RPBE predicts that CaY$_2$Al$_6$ in I4$_1$/amd (compare: mixture) has a GGA-RPBE atomic volume of 21.16 Å³/atom and an energy of formation E$_f$ at the RPBE level of -0.443 eV per atom.
r2SCAN+rVV10 gives Ag$_2$Te in P2$_1$2$_1$2$_1$ an average volume per atom of 22 Å³/atom. Experimentally, Ag2Te (P21/c) has a volume of 22.61 Å³/atom (diffraction).
hybrid DFT (HSE06) gives SnP$_2$O$_7$ in P6$_3$/m a calculated band-gap energy of 6.4 eV.
DFT (r2SCAN) predicts that Be$_2$B$_2$O$_5$ in Fdd2 has a ΔE$_f$ of -2.7 eV per atom.
DFT (r2SCAN) predicts that V$_2$Sb in I4/mmm has a ΔE$_f$ of -0.3 eV per atom.
DFT (r2SCAN) predicts that BeAl$_2$O$_4$ in Imma has a total magnetic moment per atom of 0.0 μB/atom.
DFT (PBEsol) gives Ag15Cd8ZnGe7BSe32 in P1 a ΔE$_f$ of -0.2 eV per atom.
DFT (r2SCAN) gives the Fe$_6$Ga$_5$(001) surface in C2/m a surface energy of 1.6 J/m^2.
DFT (r2SCAN) gives Ba$_2$Ru$_3$O$_{10}$ in C2/m a calculated density of 6.29 g/cm3, an E$_{compound}$ − E$_{competing}$ phases of 24 meV/atom, an energy of cohesion of 5.13 eV per atom and a DOS at E$_F$ of 0.32 per eV per atom.
DFT (r2SCAN) gives Y$_{17}$Zr$_2$N$_{21}$ in P4mm an area-averaged γ of the equilibrium crystal shape (ECS) of 0.61 J/m^2, a percentage of total facet area from the dominant form in the equilibrium morphology of 62 %, a flatness of the equilibrium crystal shape of 3.32, an elongation of the crystal's equilibrium form of 1, a Wulff crystal sphericity of 0.68 and a formation energy of a 5 nm nanoparticle of -1.734 eV per atom.
the study of doping limits (r2SCAN+rVV10, against HSE06's band edges) predicts that In$_4$SbAsP$_2$ in Pc has an n-type doping limit below the conduction band minimum of -0.80 eV and a p-type doping limit above the VBM of -0.59 eV.
DFT (r2SCAN) gives L12 Ni$_3$Pt an average volume per atom of 12 Å³/atom.
r2SCAN+rVV10 predicts that LiMg4InO6 in Cmmm has a ΔE$_f$ of -2.6 eV per atom.
DFT (r2SCAN) gives the BaCa$_2$Zn$_3$Te$_2$O$_{12}$(101) surface in I4$_1$/acd a surface energy of 1.1 J/m^2.
DFT (r2SCAN) predicts that the Ag$_{20}$Bi$_3$RhF$_{32}$(101) surface in I-42m (remark: perhaps lowered by a distortion) has a surface energy of 0.3 J/m^2.
DFT (r2SCAN) gives KInSe$_2$ in I4/mcm a calculated density of 4.49 g/cm3, an E$_{compound}$ − E$_{competing}$ phases of -75 meV/atom and an energy of cohesion of 3.19 eV per atom.